compound  space group  system  theory  remark  result  expt.
ordered Sr₂Ge₀.₅Sn₀.₅  R3̄m  -  GGA-PBEsol  -  formation energy -0.56 eV/atom  -
Hf₃N₃Nb  R3m  -  SevenNet-0 (machine-learned potential)  -  shear modulus (Hill average) 52.08 GPa; Young's modulus (Hill average) 143.8 GPa; elastic constant C11 270.4 GPa; elastic constant C12 168.0 GPa; elastic constant C13 167.7 GPa; elastic constant C33 266.8 GPa  -
Au₃InSc₄  R3̄m  biaxial ε_∥ = +1%, (101̄0) plane  GGA-PBEsol  without LO-TO splitting  highest zone-center phonon 222 cm-1  -
ordered Ca₂CdSb₀.₅As₀.₅Bi  Cm  cell parameters taken from Ca₄Zn₂SbAsBi₂  r²SCAN  -  mean distance to the nearest neighbour 2.924 Å; mean distance from the Cd site to its first shell of neighbours 3.055 Å  -
NiAs-type AsTi  -  under 4 GPa  r²SCAN  -  change in volume -3.004 %  -
Cl₃Cu₂HgI  P1  -  PET-OMAD-S (machine-learned potential)  -  bulk modulus 21 GPa  -
Cu₂MnSe₂SiTe₂  Fmm2  -  revTPSS  -  calculated band gap 0.39 eV  -
CoSnCl6  R-3  -  GGA-PBEsol  -  density 3.667 g/cm³; mean distance to the nearest neighbour 2.389 Å; lattice constant a 6.107 Å; lattice constant c 16.42 Å; mean distance from Cl to its 2 nearest neighbours 2.430 Å  -
GeSc  Cmcm  -  BEEF-vdW  without LO-TO splitting  highest zone-center phonon 259 cm-1  -
Al₃FeMn₂  P4/mmm  [001], [110] shear strain component = +6.75%  PBEsol+DMFT  -  largest lasting moment of a d shell in the paramagnet 2.139 μB; largest instantaneous moment of a d shell 2.670 μB  -
ordered Cd₀.₅Zn₀.₅SiP₂  I4̄  -  r²SCAN  -  volume 20.1 Å³/atom  -
ordered Ti₀.₇₅Zr₀.₂₅  P6̄m2  -  HISS+SOC  -  calculated band gap 0.00 eV  Ti0.75Zr0.25 (alloy, α (hcp), P63/mmc): band gap 0 eV (a metal, no gap)
ordered Mg₀.₂Hg₀.₈Se₀.₄Te₀.₆  R3m  -  r²SCAN  -  calculated band gap 0.00 eV  -
zinc-blende BP  F4̄3m  [110] axis strained uniaxially by +2%  B1WC  -  calculated smallest direct gap 4.154 eV  BP (F-43m): smallest direct gap 4.25 eV (film, photo- and electroreflectance)
BaO₁₈Sr₅Zr₆  P6̄m2  -  HSE  doubtful: the cell and its end members may not have kept one structure  energy of mixing from BaZrO3 and SrZrO3 in the P63/mmc structure 0.071 meV/atom  -
SiV₅  Cmmm  under 4.5 GPa  HISS  -  density of states within about 0.2 eV of the Fermi level 0.470 states/eV per atom  -